- orthorhombic silver niobium oxide (space group #57), r2SCAN-optimized structure: G0W0 from PBE calculated lowest direct bandgap 3.33 eV [experiment: optical gap 2.8 eV (roughly, at an unstated temperature, by optical absorption, on a polycrystal)]
- orthorhombic lanthanum gallate (space group #62): r²SCAN+D4 calculated lowest direct bandgap 4.58 eV [experiment: band gap 4.4 eV]
- AgPd(IO3)3 (space group P-1), on the r2SCAN structure: DD-RSH-CAM with spin-orbit coupling calculated lowest direct bandgap 4.97 eV
- beryllonite (NaBePO4) (space group P21/c): r²SCAN+D4 calculated lowest direct bandgap 6.62 eV
- LaVO4 (space group P21/c): HSE06 hybrid DFT calculated lowest direct bandgap 5.37 eV
- ThOSe (thorium oxyselenide) (space group #129), r2SCAN-optimized structure: r²SCANh calculated lowest direct bandgap 1.77 eV [experiment: band gap 1.65 eV (single crystal, single-crystal optical absorption)]
- CuAlTe2 (space group I-42d): OFR2 calculated lowest direct bandgap 1.41 eV [experiment: band gap 2.06 eV]
- NaLuS2 (space group R-3m), on the r2SCAN structure: PBE0 calculated lowest direct bandgap 5.06 eV